Calculated properties

[LAK] L10 MnPd [P4/mmm], -0.5% biaxial strain in the (001) plane: magnetic moment per atom = 0.00 μB per atom
[HISS] Hf2MoSe8Zr [C2/m, no. 12] (remark: not the ground state): magnetic moment per atom = 0.17 μB per atom
[r²SCAN+rVV10] Cu3Au-type InNi3, uniaxial [001] strain of +2.4%, laterally clamped: magnetic moment per atom = 0.24 μB per atom
[r²SCAN] XA-type CoFe2Si, biaxially strained by -0.75% in the (001) plane: magnetic moment per atom = 1.31 μB per atom [experiment: unstrained CoFe2Si (inverse Heusler Xa (Hg2CuTi type), F-43m): saturation moment per atom 1.248 μB]
[rev-vdW-DF2] L12 FePd3, P = 10 GPa: magnetic moment per atom = 1.07 μB per atom [experiment: FePd3 (Cu3Au type, Pm-3m) at ambient pressure: saturation moment per atom 1.09 μB (0 K, ordered state)]
[GGA-PBEsol] AlB2-type CrB2 [P6/mmm]: magnetic moment per atom = 0.21 μB per atom
[GGA-PBEsol] Al2Co5La [I4/mmm, no. 139]: magnetic moment per atom = 0.28 μB per atom
[HSE] CuO2SSi [Pmc21, no. 26], P = 4 GPa (remark: doubtful): magnetic moment per atom = 0.20 μB per atom
[OFR2] CrF6Sb [R-3, no. 148], sheared by +4.5% between the [1-100] and [0001] axes: magnetic moment per atom = 0.38 μB per atom
[BEEF-vdW] Co3S4Ta [P-43m, no. 215] (remark: not the ground state): magnetic moment per atom = 0.75 μB per atom
[r²SCAN] Cd2O4V [C2/m, no. 12]: magnetic moment per atom = 0.14 μB per atom
[GGA-PBEsol] L12 Fe3Pt [Pm-3m], +3% biaxial strain in the (111) plane, other dimensions held: magnetic moment per atom = 2.14 μB per atom [experiment: unstrained Fe0.75Pt0.25 (Pm-3m): saturation moment per atom 2.15 μB]
[GGA-PBEsol] CeZrPd2Sb2 [C2/m]: magnetic moment per atom = 0.00 μB per atom
[PBEsol+U] KSe2Sm [R-3m, no. 166]: magnetic moment per atom = 1.27 μB per atom
[r²SCAN] CoMo3Rh2 [P-6m2, no. 187]: magnetic moment per atom = 0.17 μB per atom
[r²SCAN] Mn2P (dimanganese phosphide) [P4/nmm, no. 129] (remark: not the ground state): magnetic moment per atom = 1.71 μB per atom
[GGA-PBEsol] MnNbO7Sc2 [Cm, no. 8]: magnetic moment per atom = 0.36 μB per atom
[r²SCAN] Fe4PdZr [F-43m, no. 216]: magnetic moment per atom = 1.60 μB per atom
[HSE] full-Heusler Co2FeGe, uniaxial [111] strain of +1.6%, laterally clamped: magnetic moment per atom = 1.50 μB per atom [experiment: unstrained Co2FeGe (Fm-3m): saturation moment per atom 1.39 μB (at 4.2 or 5 K)]
[GGA-PBEsol] CoFe2 [I4/mmm, no. 139], P = 4 GPa: magnetic moment per atom = 2.29 μB per atom
[PBEsol+SOC] Gd2MnFe2 [Immm], at 2.5 GPa: magnetic moment per atom = 2.60 μB per atom
[HSE] NiTaO4 [F222], on the lattice of FeTaO4: magnetic moment per atom = 0.00 μB per atom
[r²SCAN] NbRhCoNi3 [R3m] (remark: not the ground state): magnetic moment per atom = 0.53 μB per atom
[HSE03] Ta2NbTiS8 [Pmm2]: magnetic moment per atom = 0.11 μB per atom